Calculated properties

Q: What does WC give for Ba4SnPbBi5 [Pm]?
A: The density of states within about 0.4 eV of the Fermi energy is 0.506 states/eV per atom.

Task: estimate the PET-OMat-S (machine-learned potential) result for Ti4Tl3InSn4 [Cm].
Answer: volume per atom 22.1 Å3/atom

Q: What does DFT-LDA give for a (100)-oriented film of Zr3Ga3Al (thickness ≈ 10 Å, indices referred to the ordered cell, Ge substituted for the outermost Al)?
A: The work function is 3.94 eV.

Task: estimate the HISS result for the K2NaIrH6(110) surface [Fm-3m] (t_film = 11.3 Å).
Answer: electron affinity 1.69 eV

Task: estimate the GGA-PBEsol result for Cr substituting for Ir in Sc2Ir2O7 [Fd-3m] (1 in 8).
Answer: density of states within about 0.4 eV of the Fermi energy 0.471 states/eV per atom, near-EF spin polarization 14.13 %, net spin magnetization integrated over the cell 0.385 Bohr magnetons and largest on-site spin moment 1.891 Bohr magnetons

Task: estimate the rVV10 result for a 2D sheet of Hf4ZrS4Se6 [Cm] (1L).
Answer: theoretical band gap 0.69 eV

Q: What does GGA-PBEsol give for Zr3Ir2RhAl3 [P-62m] (remark: without LO-TO splitting)?
A: The highest phonon wavenumber at q = 0 (without LO–TO splitting) is 340 cm⁻¹.

Q: What does r2SCAN meta-GGA give for TiMnGaC [P63mc] (remark: doubtful)?
A: The elastic stiffness constant C44 is 119.4 GPa, the Voigt-Reuss-Hill Poisson ratio ν_VRH is 0.169, the polycrystalline longitudinal sound velocity is 6.149 km/s, the vt (polycrystal) is 3.882 km/s and the Debye temperature from elastic constants is 549.6 K.

Task: estimate the HSE06 hybrid DFT result for the (001) surface of CsC2N5 [C2/c] (12.0 Å film).
Answer: IP 7.43 eV

Task: estimate the GGA-PBEsol result for Se substituting for At in Fr2LiYAt6 [Fm-3m] (1 in 24) (remark: doubtful).
Answer: substitution energy 1.48 eV

Experiment gives NiMoO4 (C2/m) an ordered moment of 1.45 μB (for Ni, 1.5 K, neutron powder diffraction).
Task: estimate the HLE17 result for wolframite-type NiMoO4 [P2/c] (remark: not the ground state).
Answer: largest on-site spin moment 1.590 Bohr magnetons

Q: What does GGA-PBEsol give for Cs2ZnSnTe4 [I-42m]?
A: The volume per atom is 36.7 Å3/atom.

Q: What does HSE06 hybrid DFT give for Pb_Ge (site 2 of 2) in Ag4CdGe2S7 [Cc] (on 1 of 4 sublattice sites)?
A: The theoretical E_LUMO − E_HOMO is 1.139 eV.

Q: What does SevenNet-l3i5 (machine-learned potential) give for Sc6MnBi2 [P-62m]?
A: The elastic stiffness constant C44 is 27.69 GPa and the Voigt-Reuss-Hill Poisson ratio ν_VRH is 0.321.

Q: What does HSE06 hybrid DFT give for a neutral O vacancy (site 6 of 6) in Mg2Al3GaO8 [Cm] (56-atom cell)?
A: The average outward displacement of the defect's nearest neighbors is 0.007 Å and the displacement d_max of the most displaced host atom is 0.088 Å.

Q: What does MS-PBEl give for Mo_Zr (8-fold site) in Mn5Si3-type Zr5Si3 (on 1 of 20 sublattice sites) (remark: doubtful: it includes the strain energy of another functional's geometry)?
A: The substitution energy is 0.55 eV.

Task: estimate the r2SCAN meta-GGA result for MgPb2SnSe4 [C2/m].
Answer: electron band mass 0.23 m0

Q: What does HSE12s give for the Y3C(010) surface [Immm] (t_film = 9.9 Å)?
A: The work function is 2.62 eV.

Q: What does GGA-PBEsol give for Cu_Co in L21 MnCo2Al (dopant: Cu, 6.25%)?
A: The lattice parameter a is 5.644 Å, the average distance from the impurity site to the 8 nearest atoms is 2.482 Å and the atomic volume change ΔΩ/Ω0 is 1.030 %.

Task: estimate the r2SCAN meta-GGA result for Y_Hf in HfNbTi3C5 [I4mm] (on 1 of 5 sublattice sites).
Answer: density of states within about 0.4 eV of the Fermi energy 0.197 states/eV per atom

Task: estimate the HISS result for a sheet of CaMnCl6 [C2] (2 layers) (remark: doubtful).
Answer: orientationally averaged effective hole mass (harmonic average) 4.288 m0

Q: What does GGA-PBEsol give for the La4Sn2O(100) surface [I4/mmm] (t_film = 7.2 Å)?
A: The γ_surf is 0.96 J m⁻².

Q: What does SOGGA give for a 2D sheet of ScBiTe3 [R3m] (1L) (remark: doubtful)?
A: The electron affinity is 4.44 eV.

Q: What does HSE06 hybrid DFT give for the ilmenite-type ZnGeO3(10-11) surface (t_film = 8.2 Å)?
A: The electron affinity is 4.67 eV.

Task: estimate the SOGGA result for the CoNi5Zn6(010) surface [Cmmm] (t_film = 5.8 Å).
Answer: density of states within about 0.2 eV of the Fermi energy 0.569 states/eV per atom

Q: What does sX-LDA give for the Cs4RhO4(100) surface [I4/m] (t_film = 12.9 Å) (remark: not the ground state)?
A: The largest on-site spin moment is 1.825 Bohr magnetons.

Q: What does r2SCAN meta-GGA give for Nb7Fe6 [R-3m]?
A: The net magnetic moment μ is 0.96 μ_B/atom.

Q: What does r2SCAN meta-GGA give for Hf3ZrN4O2 [Amm2]?
A: The ΔEf is -2.50 eV per atom.

Task: estimate the WC result for Re_Mn in Mn2Al [I4/mmm] (on 1 of 18 sublattice sites).
Answer: density of states within about 0.4 eV of the Fermi energy 0.817 states/eV per atom

Q: What does EAM (force field) give for ZrTiNi4 [Cmmm] (remark: doubtful: it relaxed to a cell whose proportions differ from the given one's by over 8%)?
A: The volume per atom is 13.3 Å3/atom.

In experiments on bulk LuVO4 (I41/amd), the band gap is 3.76 eV (optical absorption).
Q: What does HSE12s give for the scheelite-type LuVO4(101) surface (t_film = 4.5 Å)?
A: The theoretical min. direct gap is 5.640 eV.

In experiments on Ba2BiNbO6 (double perovskite, R-3), the band gap is 2.8 eV (film, 300 K, UV-vis-NIR absorption).
Q: What does DD-RSH-CAM give for neutral Nb_i in Ba2BiNbO6 [R3] (30 atoms per supercell)?
A: The theoretical widest band gap in the vicinity of the Fermi level is 2.092 eV and the theoretical E_LUMO − E_HOMO is 0.000 eV.